Calculated properties

CZTS (space group I-42m) / DFT (PBEsol) (remark: without LO-TO splitting) / highest-frequency Γ mode without LO–TO splitting: 343 cm-1; vs expt.: Cu2ZnSnS4 (I-4): highest zone-centre phonon = 352 cm⁻¹ (single crystal, polarised Raman scattering)
ZnHf₂N (space group R-3m), biaxially strained by -1.2% in the (0001) plane / MS-B86bl / average DOS within approximately ±0.2 eV of the Fermi level: 0.411 states/eV per atom / E(ε) − E(0): 4.145 meV atom⁻¹ / average in-plane stress (tensile positive): -3.350 GPa
Sc2SiGe (space group Amm2), +2.25% shear strain between [010] and [001] / HSE06 hybrid DFT / average DOS within approximately ±0.2 eV of the Fermi level: 0.392 states/eV per atom / Fermi velocity averaged over the Fermi surface: 5.716 10⁵ m/s / E(ε) − E(0): 1.686 meV atom⁻¹ / shear stress: 1.322 GPa
SnCdCu₂Se₃Te (space group Cm), (010) in-plane biaxial strain of -1.5%, no out-of-plane cell relaxation / DFT (PBEsol) / frequency of the lowest Γ-point optical mode (negative values denote imaginary frequencies): 38.87 cm-1